Computed values

rhombohedral Sb₄Se₃ (R3̄m), biaxial ε∥ = -1.5%, (0001) plane by rev-vdW-DF2 -> strain perpendicular to the (0001) plane 2.010 %
Ce2CuRuSi2 (P-4m2) by DFT (r2SCAN) (remark: doubtful: the cell isn't fully relaxed) -> density of states N(E) averaged over approximately EF ± 0.2 eV 1.443 states/eV per atom, electron spin polarization in an energy window around EF 66.84 %, largest local magnetic moment (spin contribution) 1.001 Bohr magnetons
monoclinic BaCuSbTe₃ (P2₁/m) by DFT (r2SCAN) -> directionally averaged hole effective mass (harmonic mean) 0.879 m₀
VAl2Mo2C5 (R3m) by DFT (r2SCAN) -> volume per atom 9.8 Å^3/atom
monoclinic SrSn₂NiF₈ (P2/m) by DFT (r2SCAN) -> largest local magnetic moment (spin contribution) 1.750 Bohr magnetons
orthorhombic Cl (Pbca), under an applied pressure of 8 GPa by rVV10 (remark: doubtful: it relaxed to a cell whose proportions differ from the given one's by over 8%) -> effective mass of electrons 0.92 m₀
SiHF3 (P63), at 2 GPa by HSE06+D3 -> calculated electronic band gap 10.29 eV
In3GaAl4SbAs7 (Pm), +2.4% biaxial strain in the (100) plane by DFT (r2SCAN) -> strain energy per atom 10.07 meV per atom, ⟨σ∥⟩ (tension positive) 2.584 GPa
cubic Sc₆In₂N (Fm3̄m), biaxial ε∥ = +3%, (111) plane by DFT (r2SCAN) -> a 9.161 Å, density ρ 4.441 g cm⁻³, mean nearest-neighbour (NN) spacing 2.438 Å, shortest Sc–neighbor distance in the first coordination shell 2.223 Å, longest Sc bond length in the first coordination shell 2.223 Å, strain perpendicular to the (111) plane -1.200 %
triclinic ordered Zr₀.₅Ti₀.₅Si₂ (P1̄), strained +4.5% in shear between [100] and [010] by hybrid DFT (HSE06) -> calculated electronic band gap 0.00 eV
tetragonal TiCo₅Ge₄ (P4/mmm) by PET-OMat-S (machine-learned potential) -> lowest zone-centre optic mode frequency (negative when imaginary) 42.21 cm-1
In2O3 (C2/m) by DFT (PBEsol) -> volume per atom 13.2 Å^3/atom [expt.: In2O3 (R-3c): volume = 12.61 Å³/atom (diffraction)]
monoclinic CoI₃ (C2/m) by r²SCAN+rVV10 -> bulk elastic modulus 21 GPa
orthorhombic Al₃Sb₂As (Cmcm), +2.4% [001] uniaxial strain by PET-MAD-S 1.6 (machine-learned potential) -> strain energy per atom 2.606 meV per atom, σ (uniaxial, tension positive) 1.633 GPa
trigonal Al₆Te₂Se₃S (P3m1), biaxial ε∥ = +1%, (0001) plane by HSE06+D3 -> volume per atom 27.1 Å^3/atom
FeCu2Ga (P4/mmm) by DFT (LDA) (remark: doubtful) -> E_MCA (positive: easy axis, negative: easy plane) -0.038 meV per atom, MAE density (easy axis if positive) -0.540 MJ/m³
alpha-SnSe (Pnma), -1.5% uniaxial strain along [001] by r²SCAN+rVV10 -> longest Se bond length in the first coordination shell 2.783 Å, mean transverse normal strain 0.446 %
Ni9AlSn2 (I4/mmm), I4/mmm order with 67% unlike pairs by GAM (remark: doubtful: it includes the strain energy of another functional's geometry) -> E_f -0.33 eV atom⁻¹
HfZrNi8As4 (Cmmm), +2% biaxial strain in the (100) plane, other dimensions held by MACE-MPA-0 (machine-learned potential) -> strain energy per atom 11.87 meV per atom, ⟨σ∥⟩ (tension positive) 6.647 GPa
CaNi2Sb2 (I4/mmm) by PET-OMat-S (machine-learned potential) -> volume per atom 20.6 Å^3/atom
tetragonal Ti₃Ni₅Al₂ (P4/mmm) by SevenNet-0 (machine-learned potential) -> volume per atom 12.9 Å^3/atom
trigonal MoPb₂S₄Se₂ (P3̄m1) by MS1 (remark: doubtful: it includes the strain energy of another functional's geometry) -> E_f 0.03 eV atom⁻¹
Ti (Fm-3m) by DFT (r2SCAN) -> density of states N(E) averaged over approximately EF ± 0.2 eV 1.561 states/eV per atom, mean Fermi speed 3.483 10⁵ m/s
tetragonal Rb₂MoOCl₅ (I4mm) by DFT (PBEsol) -> calculated electronic band gap 0.51 eV